First-principles data

Hf3ZrCN3 [Pm-3m], -0.8% biaxial strain in the (110) plane by PET-OMat-S (machine-learned potential) => cell volume per atom 11.9 Å^3/atom
TaWNb [Amm2] by r2SCAN meta-GGA => D_calc 14.76 g/cm³, average nearest-neighbour interatomic distance 2.791 Å, a 3.237 Å, b lattice parameter 4.618 Å, cell length c 13.78 Å, mean distance between the niobium site and the 8 closest atoms 2.820 Å
Ti₂In [P6₃/mmc] by PBEsol+DMFT => maximum long-time d-shell magnetic moment in the paramagnetic phase 0.472 μ_B, max. instantaneous d moment 1.698 μ_B, m*/m_band 1.377
ZrPd₂Zn₃ [P4mm] by MACE-MPA-0 (machine-learned potential) => isotropic shear modulus μ (Hill approximation) 28.05 GPa, Young's modulus E in the Hill approximation 77.13 GPa, second-order elastic constant C11 110.5 GPa, second-order elastic constant C12 101.1 GPa, second-order elastic constant C13 92.56 GPa, second-order elastic constant C33 133.1 GPa
GaAl₄N₂P₃ [I4̄m2], -0.8% biaxial strain in the (001) plane by PET-OMat-S (machine-learned potential) => lowest ω_opt(Γ) (< 0 if imaginary) 90.29 1/cm
Zr₄GaSnC₂ [P6̄m2] by HSE06 hybrid DFT => lowest ω_opt(Γ) (< 0 if imaginary) 70.93 1/cm
DyMn₂GeSi [I4mm] by SevenNet-0 (machine-learned potential) => cell volume per atom 16.2 Å^3/atom
SrMg₃Cu₂ [P6/mmm], on the lattice of SrMg3Ag2 by TPSS => calculated band gap 0.00 eV
K₃HCl₂ [P3̄m1], -0.75% uniaxial strain along [11-20] by HSE06 hybrid DFT => calculated lowest direct band-gap energy E_dir 5.308 eV
ZrTiCu [P4/nmm] by GGA-PBEsol => cell volume per atom 16.7 Å^3/atom
NaCuZnSnSe₄ [I4̄] by r2SCAN+D3(BJ) => calculated band gap 0.51 eV
BaZrO₃ [I4/mcm] by rigid-ion Morse (force field) (remark: doubtful) => cell volume per atom 14.8 Å^3/atom; vs observed: BaZrO3 (Pm-3m): volume = 14.73 Å³/atom (diffraction)
KLi₂Bi [Pmmn] by PBEsol+SOC (remark: doubtful: differences from other cells or methods may come from unequal k-meshes, smearings or other settings) => frequency of the highest optical mode at Γ in the computed cell 365.6 1/cm
BaMgAu2V2O8 [P-3], on the lattice of BaMgAg2V2O8 by GGA-PBEsol => calculated lowest direct band-gap energy E_dir 2.226 eV
InAl₃P₄ [Amm2], at 3 GPa by DFT-LDA => cell volume per atom 20.4 Å^3/atom
Sb₂ScAlO₆ [R3m], +1.5% shear strain between [1-100] and [0001] by GGA-PBEsol (remark: without LO-TO splitting) => highest optical phonon frequency at Γ 745 1/cm